Crystal; Space group; System; Theory; Remark; Result; expt.
ordered Hf₀.₂₅Zr₀.₅Ti₀.₂₅O₂; Pm, no. 6; neutral Zr monovacancy (VZr) (site 1 of 2), 24-atom cell, from the pure elements; r2SCAN; doubtful: it includes the strain energy of another functional's geometry; defect formation energy 15.14 eV; -
ordered Mg₂Si₀.₅Ge₀.₅(101) slab; P4/mmm, no. 123; 10.9 Å film; r2SCAN; -; electron affinity 2.64 eV; -
collapsed tetragonal CaFe2As2; I4/mmm; (101) surface, 11.0 Å film; PBEsol; doubtful; work function 4.63 eV; CaFe2As2 (122-type iron arsenide, I4/mmm): work function = 2.7 eV ((001) face, photoemission spectroscopy)
NbWS₂Se₂; P3m1, no. 156; Sb-on-Nb substitution (SbNb), 1 in 4; PET-OMat-S (machine-learned potential); doubtful: it includes the strain energy of another functional's geometry; substitution energy 4.36 eV; -
MoSSe; P6₃mc, no. 186; two-dimensional structure, 1 layer; PET-OMAD-S+D3(BJ) (machine-learned potential); -; cleavage energy 0.90 J/m2; -
Zn₃PbSi₂Cl₁₈; -; two-dimensional structure; LDA; -; mean electron mass 1.33 m_e; -
ordered W₀.₅Mo₀.₅Si₂(100) slab; C2/m, no. 12; 3.9 Å film; PBEsol; -; surface energy 2.64 J/m2; -
ordered SrHf₀.₅Ti₀.₅O₃(100) slab; I4/m, no. 87; 8.5 Å film; MACE-MPA-0 (machine-learned potential); -; surface energy 1.07 J/m2; -
Ga₄Al₃As₆Sb; I4̄m2, no. 119; -; PET-OMat-S (machine-learned potential); -; bulk modulus 59 GPa; -
L10 NiPt; P4/mmm; -; PBE; -; "lattice constant a 2.720 Å; lattice constant c 3.622 Å; density 15.73 g/cm³; mean distance to the nearest neighbour 2.642 Å; shortest distance between two atoms 2.642 Å"; -
Cs₂GeI₆; Fm3̄m, no. 225; -; PBE; doubtful: it includes the strain energy of another functional's geometry; energy of formation -0.90 eV/atom; -
CoRuAl₂; Fm3̄m, no. 225; neutral Ru monovacancy (VRu), 32-atom cell; WC; doubtful; density of states within about 0.4 eV of the Fermi level 0.548 states/eV per atom; -
TiV7Al4C4; Pm; Nb substituting for V (site 7 of 7), 7.14% Nb; r2SCAN; -; "lattice constant a 5.048 Å; lattice constant b 2.916 Å; lattice constant c 13.28 Å; mean distance from the doped site to its 3 nearest neighbours 2.128 Å; change in volume per atom 1.528 %"; -
cubic Laves phase HfZn₂; -; -; PW91; doubtful; density of states within about 0.4 eV of the Fermi level 0.889 states/eV per atom; -
zinc-blende GaAs; F4̄3m, no. 216; neutral Ga monovacancy (VGa), 32-atom cell, Ga-rich; MACE-MPA-0+D3(BJ) (machine-learned potential); -; defect formation energy 2.25 eV; -
Au₂Tl₃Ga; Fmm2, no. 42; -; PBE; -; "density 11.93 g/cm³; mean distance to the nearest neighbour 2.927 Å; lattice constant a 5.882 Å; lattice constant b 9.234 Å; lattice constant c 11.04 Å; mean distance from Tl to its 15 nearest neighbours 3.538 Å"; -